Calculated properties

| Formula | Symmetry | Case | Theory | Remark | Average volume per atom [A^3/atom] | experiment |
|---|---|---|---|---|---|---|
| GaRu<sub>2</sub>W | P4/mmm, No. 123 | - | r2SCAN | - | 14.1 | - |
| AlCu<sub>2</sub>Ta | P4/mmm, No. 123 | - | r2SCAN | - | 13.7 | - |
| C14 Laves phase Co<sub>2</sub>Ta | - | +2.4% equibiaxial strain in (10-10) | r2SCAN | - | 12.7 | unstrained Co2Ta (Fd-3m): volume 12.59 Å³/atom (diffraction) |
| BiAg<sub>3</sub>Se<sub>4</sub> | I-42m, No. 121 | - | PET-OMat-S (machine-learned potential) | - | 29.2 | - |
| GdFe4Al8 | I4/mmm | - | PBE+U | - | 14.7 | - |
| RuWTi<sub>2</sub>N<sub>4</sub> | P-6m2, No. 187 | - | HSE06 | - | 9.8 | - |
| scheelite NbLuO<sub>4</sub> | - | +0.8% equibiaxial strain in (001) | PBEsol | - | 11.8 | - |
| C<sub>7</sub>H<sub>5</sub>NO<sub>5</sub> | P-1, No. 2 | -0.75% equibiaxial strain in (001) | HSE06+D3 | - | 9.8 | unstrained C7H5NO5 (P-1): volume 9.91 Å³/atom (120 K, diffraction) |
| PtCo<sub>4</sub>Mo | F-43m, No. 216 | +1% equibiaxial strain in (001) | r2SCAN | doubtful | 12.4 | - |
| Sr3Cu2Sn2 | Immm | - | PBEsol | - | 28.8 | - |
| antipolar orthorhombic ZrO<sub>2</sub> | - | +0.8% equibiaxial strain in (001) | r2SCAN | - | 11.4 | unstrained ZrO2 (P21/c): volume 11.88 Å³/atom (diffraction) |
| VIn<sub>3</sub>O<sub>7</sub> | R3m, No. 160 | -2% equibiaxial strain in (0001) | PBEsol | - | 14.4 | - |